DFT results

cubic BaGd in Pm3̄m, -1% equibiaxial strain in (001) | DFT (LDA) | average volume per atom 38.9 Å^3/atom
rhombohedral MoN₂Zr in R3̄m, external pressure of 5 GPa | PET-OMat-S (machine-learned potential) | average volume per atom 10.8 Å^3/atom
tetragonal ordered CdSe₀.₂Te₀.₈ in I4̄, +3% axial strain in the [110] direction | DFT (LDA) | average volume per atom 32.4 Å^3/atom
A15 V3Ge in Pm-3n | DFT-PBEsol | average volume per atom 13.0 Å^3/atom [experiment: volume = 13.69 Å³/atom (diffraction)]